{"compound": "Pt3Al", "space_group": "I4/mcm", "system": "Co substituting for Al, 1 in 8", "method": "DFT (LDA)", "density of electronic states g(E) within roughly 0.4 eV on either side of the Fermi level [states/eV per atom]": 0.688, "spin polarization near EF [%]": -17.50, "largest atomic spin magnetic moment [μ_B]": 2.150}
{"compound": "Ga3AlP3As", "space_group": "Pm", "system": "Ge substituting for Al, 1 in 4", "method": "DFT (LDA)", "calculated maximum gap around the Fermi energy [eV]": 0.902, "calculated ε(lowest unoccupied) − ε(highest occupied) [eV]": 0.000}
{"compound": "W6CoRh5", "space_group": "P1", "method": "DFT-r2SCAN", "density ρ [g/cm^3]": 16.16, "mean distance to the closest neighbouring atom [Å]": 2.661, "a [Å]": 5.183, "b lattice parameter [Å]": 5.509, "c [Å]": 7.004, "mean nearest-neighbour (NN) distance of cobalt for a coordination number of 12 [Å]": 2.709}
{"compound": "NbRh", "space_group": "Pmma", "system": "(1 0 0) facet, d_slab = 20.4 Å", "method": "DFT-r2SCAN", "density of electronic states g(E) within roughly 0.2 eV on either side of the Fermi level [states/eV per atom]": 0.732}
{"compound": "baddeleyite titanium(IV) oxide", "method": "DFT-r2SCAN", "volume per atom [Å^3/atom]": 9.7, "observed": "volume = 8.68 Å³/atom (diffraction)"}
{"compound": "L21 TaCo2Al", "system": "iridium substituting for cobalt, on 1 of 16 sublattice sites", "method": "DFT-PBEsol", "ΔE_sub [eV]": -0.24}
{"compound": "ZrIr2Zn", "space_group": "Fm-3m", "method": "DFT-HSE06", "remark": "doubtful: it includes the strain energy of another functional's geometry", "ΔEf [eV/atom]": -0.84}
{"compound": "TaRhNiZn", "space_group": "I-4m2", "system": "(1 0 0) facet, d_slab = 7.7 Å", "method": "DFT-r2SCAN", "mean distance to the closest neighbouring atom [Å]": 2.560, "vertical distance between the film's topmost and bottommost nuclei [Å]": 6.251, "shortest interatomic contact [Å]": 2.490}
{"compound": "BaCuGa3", "space_group": "I4mm", "method": "DFT-r2SCAN", "a [Å]": 4.419, "c [Å]": 10.90}
{"compound": "Hf4MnRh3", "space_group": "P4/mmm", "system": "(1 1 0) facet, d_slab = 11.4 Å", "method": "HISS", "calculated band gap Eg [eV]": 0.00}
{"compound": "Ti3InN", "space_group": "C2/m", "system": "(0 1 0) facet, d_slab = 6.2 Å", "method": "DFT-HSE06", "workfunction [eV]": 3.82}
{"compound": "Ti2VO5", "space_group": "C2/c", "system": "neutral O interstitial, 32-atom cell, from the pure elements", "method": "DFT-r2SCAN", "formation energy E_f [eV]": -0.57}
{"compound": "AgAl", "space_group": "P21/m", "system": "neutral aluminum-on-silver antisite defect (site 1 of 2), supercell of 32 atoms, under silver-rich conditions", "method": "SCAN+rVV10", "remark": "doubtful: it includes the strain energy of another functional's geometry", "formation energy E_f [eV]": 0.69}
{"compound": "Zr3B4", "space_group": "Immm", "system": "neutral carbon interstitial defect, 35-atom host supercell", "method": "rev-vdW-DF2", "density of electronic states g(E) within roughly 0.4 eV on either side of the Fermi level [states/eV per atom]": 0.345}
{"compound": "VPd2", "space_group": "Immm", "system": "(1 0 0) facet, d_slab = 4.0 Å", "method": "DFT-PBEsol", "workfunction [eV]": 4.67}
{"compound": "Mg2MnRh3", "space_group": "P4/mmm", "system": "neutral manganese-on-rhodium antisite defect (8-fold site), 24-atom supercell, referenced to the pure elements", "method": "DFT-r2SCAN", "formation energy E_f [eV]": 0.71}